| Compound | Symmetry | Case | Method | Remark | Result | measured |
|---|---|---|---|---|---|---|
| scheelite strontium tungstate | - | - | SCAN | - | volume per atom 14.4 Å3/atom | - |
| monoclinic rubidium tetrachloroaurate | C2/c | - | PBE0 | - | theoretical direct gap Eg^dir 4.13 eV | - |
| α-zinc molybdate | - | - | PBEsol | - | total (electronic + ionic) dielectric constant 9.1 | static permittivity = 8.67 (ceramic, microwave frequency) |
| orthorhombic strontium hafnate | Pnma | on the r2SCAN structure | G₀W₀@r2SCAN, plus r2SCAN's shift by spin-orbit coupling | - | theoretical direct gap Eg^dir 6.47 eV | SrHfO3 (Pnma): band gap = 6.1 eV (film, spectroscopic ellipsometry) |
| monoclinic Ga₂BaGe₂O₈ | P2₁/c | - | r2SCANh | - | total (electronic + ionic) dielectric constant 7.0 | static permittivity = 7 (P21/a, ceramic, at ~13 GHz, 98% dense) |
| wurtzite beryllium oxide | P6₃mc | on the r2SCAN structure | PBEsol with ACBN0's U's | - | theoretical band gap 10.92 eV | band gap = 10.6 eV |
| trigonal Ag₂RbSbS₄ | P3₂21 | - | r2SCAN+D3 | - | ΔEf -0.49 eV atom⁻¹ | - |
| cubic CaTiO3 | Pm-3m | - | r2SCAN+rVV10 | - | theoretical band gap 2.33 eV | CaTiO3 (orthorhombic, Pnma): band gap = 3.6 eV |
| monoclinic samarium phosphate | P2₁/c | - | HSE06 | 4f levels left out | theoretical band gap 7.59 eV | - |
| tetragonal ZnEu₂Ge₂OS₆ | P4̄2₁m | - | revPBE+D3 | in its own antiferromagnetic order | total magnetic moment per atom 0.00 μB per atom | - |
| tetragonal barium carbide | - | - | HSE06 | - | theoretical band gap 2.86 eV | - |
| rhombohedral Sn₂Na₃ClF₆ | R3̄c | - | PBE | - | cell parameter a 5.853 Å; unit-cell parameter c 44.887 Å | a = 5.741, c = 43.503 Å (296 K, X-ray diffraction) |
| hexagonal Re₂C | P6₃/mmc | - | r2SCAN+D3 | - | effective isotropic shear modulus μ 289 GPa; isotropic modulus of elasticity E 709 GPa; orientation-averaged Poisson's ratio 0.228; elastic stiffness coefficient c11 784 GPa; elastic stiffness coefficient c12 240 GPa; elastic stiffness coefficient c13 215 GPa | - |
| Cu₁₂Sb₄S₁₃ tetrahedrite | - | - | r2SCANh | - | total magnetic moment per atom 0.07 μB per atom | - |
| skutterudite cobalt triphosphide | - | - | r2SCAN | - | volume per atom 14.2 Å3/atom | volume = 14.33 Å³/atom (diffraction) |
| C15 lanthanum dialuminide | - | - | PBE+D3 | - | effective isotropic shear modulus μ 49.5 GPa; isotropic modulus of elasticity E 121 GPa; orientation-averaged Poisson's ratio 0.220; elastic stiffness coefficient c11 149 GPa; elastic stiffness coefficient c12 33.5 GPa; elastic stiffness coefficient c13 33.5 GPa | C11 = 144 GPa |